DFT results

With LAK, we obtain for LuNaS2 (R-3m) a lattice constant a of 3.910 Å and a lattice constant c of 19.764 Å. In the lab, it shows a = 3.887, c = 19.706 Å (diffraction).
Calculations on YNiAl (P-62m) with r2SCAN+D3 yield a lattice constant a of 6.975 Å and a lattice constant c of 3.793 Å. When YNiAl (P-62m) is measured, a = 7.039 Å (single crystal, single-crystal X-ray diffraction).
Calculations on rhombohedral B4C with HSE06+D3 yield a lattice constant a of 5.585 Å and a lattice constant c of 11.970 Å. In experiments on it, a = 5.6, c = 12.1 Å.
Calculations on orthorhombic Ca2Ge with revPBE yield a lattice constant a of 7.777 Å, a lattice constant b of 4.900 Å and a lattice constant c of 9.175 Å. As measured, Ca2Ge (Pnma) has a = 7.734, b = 4.834, c = 9.069 Å (diffraction, on the paper's own axes).
With r2SCANh, we obtain for B2 CdTm a lattice constant a of 3.668 Å. Measurements on it find a = 3.663 Å (CsCl type, 298 K).
With B3LYP, we obtain for B2 AuY a lattice constant a of 3.637 Å. When it is measured, a = 3.559 Å (CsCl type, 298 K).
With PBE+D3, we obtain for monoclinic GeP a lattice constant a of 14.461 Å, a lattice constant b of 3.674 Å, a lattice constant c of 8.984 Å and a cell angle β of 97.44 degrees. Experiment gives it a = 15.14, b = 3.638, c = 9.19 Å (on the paper's own axes).
With HSEsol, we obtain for GaN a lattice constant a of 3.161 Å and a lattice constant c of 5.142 Å. Measurements on it find a = 3.189, c = 5.186 Å (300 K).
Calculations on CrF2 (P21/c) with B3LYP yield a lattice constant a of 3.616 Å, a lattice constant b of 4.779 Å, a lattice constant c of 5.569 Å and a cell angle β of 121.10 degrees. In the lab, it shows a = 3.505 Å (diffraction cell quoted from ICSD 31827, on the paper's own axes).
With r2SCAN meta-GGA, we obtain for Ca2H2Mg5O24Si8 (C2/m) a lattice constant a of 9.849 Å, a lattice constant b of 18.033 Å, a lattice constant c of 5.280 Å and a cell angle β of 104.69 degrees.
With RPBE, we obtain for vulcanite CuTe (remark: it relaxed far from the starting structure) a lattice constant a of 3.294 Å, a lattice constant b of 4.097 Å and a lattice constant c of 9.518 Å. Experiment gives CuTe (Pmmn) a = 3.1, b = 4.02, c = 6.86 Å (diffraction, on the paper's own axes).
Calculations on full-Heusler Co2FeSi with GGA-PBE yield a lattice constant a of 5.625 Å. In experiments on it, a = 5.64 Å (Heusler).
With vdW-DF3-opt2, we obtain for Bi2O2Se (I4/mmm) a lattice constant a of 3.902 Å and a lattice constant c of 12.265 Å. Experimentally, it has a = 3.891, c = 12.21 Å (quoted from Boller 1973).
With revPBE, we obtain for double perovskite NbO6Sr2Yb a lattice constant a of 5.868 Å, a lattice constant b of 5.926 Å, a lattice constant c of 10.161 Å and a cell angle β of 125.05 degrees. When it is measured, a = 5.79, b = 5.817 Å (295 K, neutron powder diffraction, on the paper's own axes).
With DFT-LDA, we obtain for Cr5Ge3 (I4/mcm) a lattice constant a of 9.121 Å and a lattice constant c of 4.600 Å. As measured, Cr5Ge3 (I4/mcm) has a = 9.427, c = 4.786 Å (D8m).
Calculations on langasite-type Ga3O14Si2Sr3Ta with BLYP yield a lattice constant a of 8.503 Å and a lattice constant c of 5.165 Å. Measurements on it find a = 8.293, c = 5.077 Å (single crystal, single-crystal X-ray diffraction).
Calculations on m-Li2O3Zr with GGA-PBEsol yield a lattice constant a of 5.338 Å, a lattice constant b of 9.017 Å, a lattice constant c of 5.369 Å and a cell angle β of 111.74 degrees. When Li2O3Zr (C2/c) is measured, a = 5.422, b = 9.022, c = 5.419 Å (neutron powder diffraction, on the paper's own axes).
Calculations on GeTe4Zr (Cmc2_1) with MS2 yield a lattice constant a of 3.984 Å, a lattice constant b of 16.317 Å and a lattice constant c of 10.969 Å. When GeTe4Zr (Cmc21) is measured, a = 3.986, b = 15.95, c = 11.021 Å (orthorhombic layered, single crystal XRD, on the paper's own axes).
With BLYP, we obtain for γ-ClCu a lattice constant a of 5.561 Å. In experiments on it, a = 5.418 Å (nantokite, zincblende).
With RPBE, we obtain for YNi2B2C (I4/mmm) a lattice constant a of 3.566 Å and a lattice constant c of 10.517 Å. In the lab, it shows a = 3.533 Å (diffraction).
Calculations on Zn2MoO4(TeO3) (P21) with HSE06 hybrid DFT yield a lattice constant a of 5.168 Å, a lattice constant b of 8.629 Å, a lattice constant c of 7.329 Å and a cell angle β of 100.62 degrees.
With B3LYP, we obtain for K2AgVS4 (Fddd) a lattice constant a of 5.977 Å, a lattice constant b of 13.457 Å and a lattice constant c of 22.835 Å. As measured, K2AgVS4 (Fddd) has a = 5.807, b = 12.939, c = 22.296 Å (diffraction, on the paper's own axes).
With rVV10, we obtain for B11Ba4FO20 (Cmc2_1) a lattice constant a of 18.953 Å, a lattice constant b of 10.753 Å and a lattice constant c of 8.666 Å. Experiment gives B11Ba4FO20 (Cmc21) a = 18.811, b = 10.715, c = 8.603 Å (296 K, diffraction, on the paper's own axes).
Calculations on wurtzite-derived N3PZn2 with vdW-DF-cx yield a lattice constant a of 9.316 Å, a lattice constant b of 5.445 Å and a lattice constant c of 4.950 Å. In experiments on it, a = 9.378, b = 5.477, c = 4.924 Å (powder X-ray diffraction, on the paper's own axes).